DFT results

| Formula | Symmetry | Case | Theory | Volume per atom [Å³/atom] | observed |
|---|---|---|---|---|---|
| Ga6P7H3 | P1 | - | r2SCAN meta-GGA | 18.2 | - |
| Mn2(OH)3Br | R-3m | - | DFT (PBE) | 13.0 | - |
| Ba3CaHg2 | P4/mmm | - | r2SCAN meta-GGA | 42.0 | - |
| CsMnAu4Zn3 | Cm | - | r2SCAN meta-GGA | 21.9 | - |
| LiNi2AlO4 | Cmmm | - | r2SCAN meta-GGA | 8.6 | - |
| AlMo3Se3 | P63/m | - | r2SCAN meta-GGA | 21.1 | - |
| Ca3Co3Fe2O12 | Pm | - | r²SCAN+U | 10.3 | - |
| MgRhPdSb | F-43m | without spin polarization | r2SCAN meta-GGA | 16.3 | - |
| orthorhombic beryllium silicon nitride | - | - | DFT (PBE) | 8.5 | volume 8.36 Å³/atom (diffraction) |
| CsB2F7 | P21212 | - | DFT (PBE) | 18.5 | - |
| LiBC2N4 | I-42d | - | r²SCAN+rVV10 | 10.4 | - |
| monoclinic indium niobate | - | - | r²SCAN+rVV10 | 12.0 | volume 11.96 Å³/atom (diffraction) |
| Na4Ni2O5 | C2 | - | r2SCAN meta-GGA | 12.7 | - |
| Li6BeSiH4 | I4/mmm | - | r2SCAN meta-GGA | 9.8 | - |
| silver hexafluoroarsenate | R-3m | - | r2SCAN meta-GGA | 13.4 | - |
| NaSbO2 | C2/c | - | r²SCAN+rVV10 | 14.9 | - |